| Formula | Symmetry | Case | measured | Theory | Remark | Result |
|---|---|---|---|---|---|---|
| cubic Cs₂AgBiBr₆ (cesium silver bismuth bromide) | Fm3̄m | - | C44 = 10.1 GPa (single crystal, 293 K, Brillouin light scattering) | SCAN | - | elastic constant C33 43.7 GPa; elastic constant C44 8.2 GPa; elastic constant C66 8.2 GPa |
| L21 Rh₂MnSn | - | - | - | rVV10 | - | spin moment of Rh 0.00 μB; spin moment of Mn 3.70 μB |
| monoclinic PbCu₂O₂ | C2/c | - | band gap = 1.7 eV (powder, optical measurement) | revPBE+D3 | - | calculated band gap 0.48 eV |
| ulexite (NaCaB₅O₆(OH)₆·5H₂O) | - | - | - | r2SCAN+D3 | - | lattice constant a 6.572 Å; lattice constant b 8.679 Å; lattice constant c 12.678 Å; cell angle α 105.41 degrees; cell angle β 90.37 degrees; cell angle γ 108.56 degrees |
| rhombohedral tetracesium lead hexabromide | - | - | optical gap = 3.94 eV (single crystal, 295 K, optical absorption) | BLYP | - | calculated band gap 3.90 eV |
| orthorhombic Cs₂CrO₄ (cesium chromate) | Pnma | - | volume = 20.71 Å³/atom (diffraction) | SCAN | - | volume 21.0 Å³ per atom |
| cubic Cr (chromium) | Im3̄m | - | longitudinal speed of sound = 6.65 km/s (polycrystal, 293 K), transverse speed of sound = 4000 m/s (polycrystal), Debye temperature = 630 K (calorimetric, low-temperature limit) | RPBE | - | longitudinal speed of sound 6.51 km/s; transverse speed of sound 4.12 km/s; Debye temperature 580 K |
| rhombohedral cesium germanium triiodide | - | - | band gap = 1.63 eV | r2SCAN0 | - | calculated band gap 2.17 eV |
| sillenite-type Bi₁₂TiO₂₀ | - | - | a = 10.177 Å (sillenite, single crystal) | DFT (LDA) | - | lattice constant a 10.013 Å |
| sulvanite copper niobium sulfide | P4̄3m | - | volume = 20.80 Å³/atom (294 K, diffraction) | PBE0 | - | volume 21.5 Å³ per atom |
| orthorhombic Mo₂BC (molybdenum borocarbide) | Cmcm | - | Young's modulus = 460 GPa (orthorhombic) | rVV10 | - | isotropic shear modulus 179 GPa; isotropic Young's modulus 449 GPa; isotropic Poisson's ratio 0.255; elastic constant C11 507 GPa; elastic constant C12 199 GPa; elastic constant C13 205 GPa |
| NaYbP2S6 | P-1 | - | - | optB86b-vdW | - | net magnetic moment 0.09 μB per atom |
| monoclinic Tl₃CuNb₂Se₁₂ | P2₁/c | - | - | r2SCAN+D3 | D3 may have made this false | lattice constant a 9.614 Å; lattice constant b 13.313 Å; lattice constant c 16.989 Å; cell angle β 117.89 degrees |
| yttrium orthoaluminate perovskite | - | - | refractive index = 1.938 (orthorhombic, single crystal, at 589 nm, birefringent), size of the birefringence = 0.017 (single crystal, at 589 nm) | DFT (LDA) | of the electrons alone, at long wavelengths | refractive index 2.03; birefringence 0.0369 |
| chalcopyrite silver gallium telluride | - | - | band gap = 1.32 eV (chalcopyrite, direct) | HSE06+D3 | - | calculated least direct gap 1.38 eV |
| BIBO (bismuth triborate) | - | - | - | DFT-PBE | it relaxed far from the starting structure | isotropic shear modulus 24.3 GPa; isotropic Young's modulus 62.5 GPa; isotropic Poisson's ratio 0.285; elastic constant C11 158 GPa; elastic constant C12 67.4 GPa; elastic constant C13 59.0 GPa |
| Mg2Pb | Fm-3m | - | volume = 26.62 Å³/atom (diffraction) | revPBE | - | volume 28.4 Å³ per atom |
| pyrochlore yttrium dititanate | Fd3̄m | - | a = 10.09 Å (pyrochlore, X-ray diffraction) | PBE+D3 | - | lattice constant a 10.095 Å |
| monoclinic AuTeI | P2₁/c | - | volume = 32.36 Å³/atom (diffraction) | DFT-HSE06 | - | volume 36.7 Å³ per atom |
| rhombohedral Na₃Li(SO₄)₂·6H₂O | R3c | - | - | PBE0 | - | elastic constant C33 53.7 GPa; elastic constant C44 13.8 GPa; elastic constant C66 16.0 GPa |
| langasite-type CTGS | - | - | - | DFT (LDA) | - | calculated band gap 4.21 eV |
| orthorhombic Ba₂YGaTe₅ | Cmc2₁ | - | band gap = 1.08 eV (powder, diffuse reflectance) | rev-vdW-DF2 | - | calculated band gap 0.28 eV |
| monoclinic sodium nickel oxide | - | - | bulk modulus = 119.6 GPa (monoclinic Jahn-Teller distorted layered, 290 K, high-pressure neutron powder diffraction) | DFT-PBEsol | - | bulk modulus 123 GPa |
| 1T-tin diselenide | - | - | volume = 25.73 Å³/atom (diffraction) | DFT (LDA) | - | volume 24.6 Å³ per atom |
| cubic nickel diselenide | - | - | - | PBE0 | - | calculated band gap 2.44 eV |
| wurtzite beryllium oxide | - | - | static permittivity = 6.6 | PBE+D3 | - | static dielectric constant 7.1 |
| orthorhombic germanium monosulfide | - | after r2SCAN+rVV10 structural relaxation | electronic permittivity = 14.8 (along c) | r2SCAN+rVV10 with independent particles and HSE06's gap | - | electronic permittivity 10.3 |
| Heusler Pd₂MnSn | - | - | - | MACE-MPA-0 (a learned potential that was trained on PBE), at its own relaxed structure and not DFT's | - | formation energy -0.41 eV per atom |
| stibnite antimony sulfide | Pnma | - | - | PBEsol, harmonic, on the crystal relaxed again in that | - | highest phonon at Γ with LO-TO splitting 324 cm⁻¹ |
| ZrGeTe4 | Cmc21 | - | - | DFT-r2SCAN | - | formation energy -0.60 eV per atom |
| VAu2 | Cmcm | - | - | revPBE+D3 | in its own antiferromagnetic order | net magnetic moment 0.00 μB per atom |
| sodium sulphate-V | - | - | refractive index = 1.477 (at 589 nm, 293 K), size of the birefringence = 0.013 (thenardite) | PBE0 | of the electrons alone, at long wavelengths | refractive index 1.46; birefringence 0.0147 |